Within GFN1-xTB (tight binding), Al4PAs2Sb (Amm2) is found to have a cell volume per atom of 22.3 Å³/atom.
Within SevenNet-0 (machine-learned potential), Ni5CoPtMn (Pmmm) is found to have a cell volume per atom of 11.7 Å³/atom.
AlGaO3 (R3c) was studied in DFT (PBEsol), where its cell volume per atom equals 9.1 Å³/atom.
Within revTPSS, TaW4Nb3 (Cmmm) is found to have a cell volume per atom of 16.6 Å³/atom.
ScGaP2O8 (P-4) (-1% biaxial strain in the (001) plane) was studied in PET-OMAD-S (machine-learned potential), where its cell volume per atom equals 17.0 Å³/atom.
GeC2O6 (C222) was studied in DFT (PBEsol), where its cell volume per atom equals 10.5 Å³/atom.
Within DFT (PBEsol), Al2MgO4 spinel (Fd-3m) is found to have a cell volume per atom of 9.5 Å³/atom. Experimentally, it has a volume of 9.42 Å³/atom (diffraction).
Within PET-OMat-S (machine-learned potential), InScY6N8 (C2/m) (+0.75% uniaxial strain parallel to [001]) is found to have a cell volume per atom of 14.2 Å³/atom.
B4 MgO (+1.6% uniaxial strain parallel to [0001]) was studied in DFT (PBEsol), where its cell volume per atom equals 11.9 Å³/atom. In the lab, unstrained MgO (Fm-3m) shows a volume of 9.34 Å³/atom (diffraction).
Within PET-OMat-S (machine-learned potential), In8As5Sb3 (Cm) is found to have a cell volume per atom of 32.2 Å³/atom.
Within rSCAN, HfZrN2 (P4/mmm) (at 6 GPa) is found to have a cell volume per atom of 11.5 Å³/atom.
Ti2CaSrO6 (P4mm) was studied in DFT (r2SCAN), where its cell volume per atom equals 11.8 Å³/atom.
CrZr4N5 (I4/m) was studied in SevenNet-l3i5 (machine-learned potential), where its cell volume per atom equals 11.7 Å³/atom.
Within DFT (PBE), Nb2TaN3 (Cm) is found to have a cell volume per atom of 11.0 Å³/atom.
Within PBE+D3(BJ), Al2B4N3P3 (Cm) ((001) in-plane biaxial strain of -1%) is found to have a cell volume per atom of 12.5 Å³/atom.
Within DFT (LDA), Al2Ni (P-3m1) is found to have a cell volume per atom of 13.2 Å³/atom.